ordered Rb0.8K0.2H (No. 166) | r²SCAN | lattice constant a: 4.194 Å | lattice constant c: 51.48 Å | density: 2.452 g/cm³ | mean distance to the nearest neighbour: 2.958 Å | shortest distance from K to its first shell of neighbours: 2.894 Å | longest distance from K to its first shell of neighbours: 2.894 Å
MgZrN2 (R-3m), at 10 GPa | r²SCAN | lattice constant a: 3.168 Å | lattice constant c: 15.07 Å | density: 5.461 g/cm³ | mean distance to the nearest neighbour: 2.208 Å | shortest distance from N to its first shell of neighbours: 2.198 Å | longest distance from N to its first shell of neighbours: 2.239 Å
Cu2Co2PtNi (No. 123), -0.5% biaxial strain in the (001) plane | r²SCAN | lattice constant a: 2.587 Å | lattice constant c: 10.65 Å | density: 11.62 g/cm³ | mean distance to the nearest neighbour: 2.510 Å | shortest distance from Co to its first shell of neighbours: 2.533 Å | longest distance from Co to its first shell of neighbours: 2.648 Å
Sn2Te2S (C2/m) | r2SCAN+rVV10 | lattice constant a: 7.161 Å | lattice constant b: 4.123 Å | lattice constant c: 9.997 Å | density: 6.065 g/cm³ | mean distance to the nearest neighbour: 2.891 Å | mean distance from S to its 6 nearest neighbours: 2.885 Å
Sc3SiC (No. 221) | r²SCAN | lattice constant a: 4.418 Å | density: 3.368 g/cm³ | mean distance to the nearest neighbour: 2.392 Å | mean distance from Si to its 12 nearest neighbours: 3.124 Å
Sr2CuInO3S (No. 129) | HSE06 | lattice constant a: 4.092 Å | lattice constant c: 15.55 Å | density: 5.532 g/cm³ | mean distance to the nearest neighbour: 2.265 Å [measured: a = 4.092 Å (powder XRD)]
Sc2InGaN4 (R3m) | r²SCAN | lattice constant a: 3.174 Å | lattice constant c: 30.78 Å | density: 6.131 g/cm³ | mean distance to the nearest neighbour: 2.217 Å
ZrSiC2 (No. 156) | r²SCAN | lattice constant a: 3.378 Å | lattice constant c: 5.410 Å | density: 4.452 g/cm³ | mean distance to the nearest neighbour: 1.954 Å
TiAu5 (No. 65), at 5 GPa | r²SCAN | lattice constant a: 4.161 Å | lattice constant b: 12.30 Å | lattice constant c: 3.935 Å | density: 17.03 g/cm³ | mean distance to the nearest neighbour: 2.804 Å | shortest distance from Ti to its first shell of neighbours: 2.800 Å
rock-salt HfN (Fm-3m), +2.4% uniaxial strain along [111] | r²SCAN | lattice constant a: 4.541 Å | density: 13.67 g/cm³ | mean distance to the nearest neighbour: 2.270 Å | shortest distance from Hf to its first shell of neighbours: 2.270 Å | longest distance from Hf to its first shell of neighbours: 2.270 Å | mean transverse strain: -0.705 % [measured: unstrained HfN (cubic, Fm-3m): density = 13.7 g/cm³ (approximate); unstrained HfN (rock-salt, Fm-3m): a = 4.525 Å]
B2NP (No. 160) | HSE06 | lattice constant a: 2.891 Å | lattice constant c: 14.38 Å | density: 3.188 g/cm³ | mean distance to the nearest neighbour: 1.681 Å | shortest distance from B to its first shell of neighbours: 1.573 Å | longest distance from B to its first shell of neighbours: 1.958 Å
Ti2TaNbN4 (No. 139) | PBEsol | lattice constant a: 4.307 Å | lattice constant c: 8.577 Å | density: 8.885 g/cm³ | mean distance to the nearest neighbour: 2.139 Å